We ran AM05 on Al4As3P (P3m1) and found that its reciprocal of the direction-averaged inverse hole effective mass is 0.306 m₀.
We ran DFT (PBEsol) on YHg (Pm-3m, No. 221) and found that its DOS within ~0.2 eV of E<sub>F</sub> is 1.089 states/eV per atom, its Fermi velocity averaged over the Fermi surface is 3.389 10⁵ m/s, its direction-averaged Drude plasma frequency is 4.457 eV and its orientationally averaged ρλ figure of merit is 12.17 10⁻¹⁶ Ω m².
In the lab, Rb2Cr2O7 (C2/c) shows a = 13.33, b = 7.55, c = 7.73 Å (X-ray diffraction, on the paper's own axes). In the lab, Rb2Cr2O7 (triclinic, P-1) shows a density of 3.125 g/cm³. We ran DFT-LDA on Rb<sub>2</sub>Cr<sub>2</sub>O<sub>7</sub> (C2/c, No. 15) and found that its lattice parameter along the a axis is 12.92 Å, its lattice parameter b is 7.317 Å, its c lattice constant is 7.477 Å, its density ρ is 3.637 g/cm3, its average nearest-neighbor distance is 1.837 Å and its β (conventional cell) is 91.81 deg.
When Ga3AlP4 (P-4m2) (on the lattice of Ga3AlAs4) is calculated with HSE06@PBE, the calculated direct band gap is 1.599 eV.
We ran SevenNet-0+D3(BJ) (machine-learned potential) on InGaS<sub>2</sub> (R3m, No. 160) and found that its mean atomic volume is 23.8 Å³/atom.
When AlN (F-43m) is measured, the highest zone-centre phonon is 646 cm⁻¹ (film, infrared spectroscopic ellipsometry). When AlN (P63/mmc) (-0.75% uniaxial strain along [11-20]) is calculated with DFT (PBE) (remark: without LO-TO splitting), the highest optical phonon frequency at Γ is 777 1/cm.
When YScIn<sub>2</sub>N<sub>4</sub> (Pmm2, No. 25) (+1.6% uniaxial strain along [100], other dimensions held) is calculated with optB88-vdW, the electron band mass is 0.17 m₀.
When Mg<sub>2</sub>PCl (R3m, No. 160) is calculated with PBEsol+D3(BJ), the heat of formation is -0.83 eV atom⁻¹.
When TiP (Fm-3m, No. 225) is calculated with PET-MAD-S 1.6 (machine-learned potential), the speed of sound (longitudinal, polycrystalline) is 7.319 km/s, the aggregate shear-wave velocity V<sub>S</sub> is 4.218 km/s and the Debye temperature from elastic constants is 558.8 K.
We ran DFT (PBE) on a nanosheet of HfVS<sub>4</sub> (+0.8% uniaxial strain in its plane, at right angles to a shortest lattice vector) and found that its total magnetic moment per atom is 0.17 μB per atom.
We ran PBEsol+U on ZrTi<sub>5</sub>N<sub>4</sub>O<sub>6</sub> (Cm, No. 8) (+0.5% biaxial strain in the (001) plane) and found that its calculated direct band gap is 2.238 eV.
When Zr<sub>2</sub>Ge<sub>2</sub>PI (P4mm, No. 99) is calculated with DFT (PBE), the heat of formation is -0.68 eV atom⁻¹.
We ran vdW-DF2 on LaCu<sub>3</sub>Pt<sub>2</sub> (P6/mmm, No. 191) (+1.6% uniaxial strain along [1-100], other dimensions held) and found that its DOS within ~0.2 eV of E<sub>F</sub> is 0.274 states/eV per atom.
When HfTi<sub>5</sub>C<sub>3</sub>N<sub>3</sub> (Pm, No. 6) is calculated with PET-OMat-S (machine-learned potential) (remark: without LO-TO splitting), the highest optical phonon frequency at Γ is 702 1/cm.
We ran DFT-LDA on In<sub>3</sub>P<sub>2</sub>As (P3m1, No. 156) (+0.75% biaxial strain in the (0001) plane) and found that its strain perpendicular to the (0001) plane is -0.463 %.
Experiment gives TaNb (alloy, Im-3m) a Debye temperature of 239 K (calorimetric, T³ term of normal-state heat capacity). When TaNb (Pm-3m, No. 221) is calculated with DFT (PBEsol), the c<sub>44</sub> is 50.29 GPa, the Voigt-Reuss-Hill Poisson ratio ν<sub>VRH</sub> is 0.373, the speed of sound (longitudinal, polycrystalline) is 4.578 km/s, the aggregate shear-wave velocity V<sub>S</sub> is 2.062 km/s and the Debye temperature from elastic constants is 266.3 K.